Compound & Symmetry & Case & lab value & Functional & Remark & Average volume per atom [Å^3/atom] \\
\hline
BeCd$_{2}$Se$_{2}$Te & P3m1, no. 156 & - & - & PET-OMAD-S (machine-learned potential) & - & 26 \\
SbAlP$_{2}$ & R3m, no. 160 & - & - & PBE & - & 27 \\
Mn$_{6}$FePtN$_{2}$ & P4/mmm, no. 123 & - & - & PBE & doubtful & 11 \\
bcc titanium & - & - & volume 17.68 Å³/atom (298 K, diffraction) & PBEsol & - & 16 \\
yttrium monotelluride & P6$_{3}$/mmc, no. 194 & - & YTe (Fm-3m): volume 28.30 Å³/atom (diffraction) & PET-OMAD-S (machine-learned potential) & - & 28 \\
Ba2Mn2Sb2O & P63/mmc & -0.5% uniaxial strain along [0001] & unstrained Ba2Mn2Sb2O (P63/mmc): volume 27.50 Å³/atom (diffraction) & PBE & - & 28 \\
PbSnTe$_{2}$ & R-3m, no. 166 & - & - & PBEsol & - & 34 \\
Cd$_{3}$SeTe$_{2}$ & Cm, no. 8 & uniaxially strained by +0.5% along [001] & - & PBEsol & - & 32 \\
Mg$_{4}$SnSiO$_{8}$ & P3m1, no. 156 & uniaxially strained by +1% along [0001] & - & LDA & - & 11 \\
ordered AlAs$_{0.5}$Sb$_{0.5}$ & P3m1, no. 156 & -3% isotropic strain within the (0001) plane & - & PBEsol & - & 25 \\
KLaHfTiO$_{6}$ & F-43m, no. 216 & pressurized to 12 GPa & - & PBEsol & - & 12 \\
Tl$_{2}$Te$_{5}$ & I4/m, no. 87 & - & - & PBEsol & - & 34 \\